When BiOBr (Pnma) is calculated with r2SCAN+D3(BJ), the volume per atom is 21.8 Å³/atom. In the lab, BiOBr (P4/nmm) shows a volume of 20.64 Å³/atom (diffraction). When CoPdGe (P3m1) is calculated with PW91, the mean density of states in a window of roughly ±0.2 eV centred on E$_F$ is 0.879 states/eV per atom, the ⟨v$_F$⟩ is 2.813 10⁵ m/s, the spin polarization ratio near the Fermi energy is -30.88 % and the largest atomic spin magnetic moment is 1.044 Bohr magnetons. We ran DFT (PBEsol) on ordered Si$_{0.5}$Sn$_{0.5}$ (Pmma) ((100) in-plane biaxial strain of -2.4%) and found that its cell length a is 4.237 angstrom, its unit-cell parameter b is 4.143 angstrom, its lattice constant c is 5.873 angstrom, its calculated density is 4.729 g/cm3, its average nearest-neighbor distance ⟨d$_{NN}$⟩ is 2.486 angstrom and its shortest bond length from Si to its first coordination sphere is 2.422 angstrom. We ran r2SCAN+rVV10 on W$_2$N (P-3m1) (in the unit cell of Ta$_2$N) and found that its theoretical electronic band gap is 0.00 eV. When LiNbN$_2$ (R-3m) is calculated with PBE0@PBE, the theoretical direct gap E$_g$,dir is 3.235 eV. We ran r2SCAN meta-GGA on TaSbO$_5$ (P2/m) ((001) in-plane biaxial strain of +2.4%) (remark: doubtful: it includes the strain energy of another functional's geometry) and found that its E$_{strained}$ − E$_{unstrained}$ is 32.46 meV/atom. We ran GFN1-xTB (tight binding) on TiMo$_2$SnS$_8$ (C2/m) ((001) in-plane biaxial strain of +1.6%) and found that its mean density of states in a window of roughly ±0.4 eV centred on E$_F$ is 0.701 states/eV per atom, its E$_{strained}$ − E$_{unstrained}$ is 2.468 meV/atom and its mean biaxial stress (tension positive) is 1.097 GPa. When cubic LaAlO$_3$ (ε_[111] = -1.5%, uniaxial) is calculated with DFT-LDA, the theoretical electronic band gap is 3.44 eV. In the lab, unstrained LaAlO3 (amorphous) shows a band gap of 5.6 eV. We ran DFT (PBEsol) on Pb$_3$ZrNb$_2$O$_9$ (P4/mmm) (+2% equibiaxial strain in (001), other strain components zero) and found that its mean density of states in a window of roughly ±0.4 eV centred on E$_F$ is 0.317 states/eV per atom, its E$_{strained}$ − E$_{unstrained}$ is 13.43 meV/atom and its mean biaxial stress (tension positive) is 7.976 GPa. When Mo (Im-3m) is calculated with DFT (PBE), the mean density of states in a window of roughly ±0.2 eV centred on E$_F$ is 0.621 states/eV per atom and the ⟨v$_F$⟩ is 7.980 10⁵ m/s. When InGaAlAs$_3$ (P3m1) is calculated with GFN1-xTB (tight binding), the volume per atom is 23.9 Å³/atom. We ran DFT (PBEsol) on TaTiIr$_2$ (P4/mmm) (remark: without LO-TO splitting) and found that its highest-frequency Γ mode without LO–TO splitting is 289 cm-1. When a sheet of Sb2STe2 (+0.75% biaxial strain in its plane) is calculated with HSE06 hybrid DFT (remark: doubtful), the electron affinity χ is 3.95 eV. We ran PET-MAD-S 1.6+D3(BJ) (machine-learned potential) on ordered GaTe$_{0.25}$Se$_{0.75}$ (P2/m) ((001) in-plane biaxial strain of +3%) and found that its E$_{strained}$ − E$_{unstrained}$ is 14.77 meV/atom and its mean biaxial stress (tension positive) is 2.894 GPa. When Pb2HfSnO6 (R3m) is calculated with PW91, the theoretical direct gap E$_g$,dir is 2.880 eV. When InSc$_5$N$_5$Sb (P3m1) is calculated with optB88-vdW, the formation energy per atom is -1.56 eV atom⁻¹. We ran PBE+D3(BJ) on Sb$_2$Se$_3$ (Pnma) (under uniaxial strain of +3% in the [010] direction, other dimensions fixed) and found that its theoretical electronic band gap is 0.71 eV. Measurements on unstrained Sb2Se3 (Pnma) find a band gap of 1.2 eV (300 K). When Al$_3$NPAs (Cm) is calculated with MACE-MPA-0 (machine-learned potential), the Debye temperature from elastic constants is 434.2 K. When LiCo$_3$C (Pm-3m) is calculated with DFT (PBE), the formation energy per atom is 0.06 eV atom⁻¹. When LiCa$_2$V$_3$O$_9$ (C2) is calculated with PBE+U, the cell length a is 9.211 angstrom, the unit-cell parameter b is 5.439 angstrom, the lattice constant c is 6.610 angstrom and the conventional unit-cell parameter β is 90.10 degrees. We ran DFT (PBEsol) on HoAgTe2 (I41/amd) and found that its largest atomic spin magnetic moment is 3.606 Bohr magnetons. We ran r2SCAN+rVV10 on Ga$_3$V$_3$N$_8$ (P-6) and found that its volume per atom is 12.8 Å³/atom. When Mn$_4$HgO$_8$ (C2/m) (in the unit cell of Mn$_4$ZnO$_8$) is calculated with DFT (PBE) (remark: doubtful), the mean density of states in a window of roughly ±0.4 eV centred on E$_F$ is 0.403 states/eV per atom and the spin polarization ratio near the Fermi energy is 37.53 %. We ran DFT (PBEsol) on Bi4P2Te5Se (P3m1) (+2% biaxial strain in the (10-10) plane, other dimensions held) and found that its E$_{strained}$ − E$_{unstrained}$ is 7.169 meV/atom and its mean biaxial stress (tension positive) is 1.839 GPa.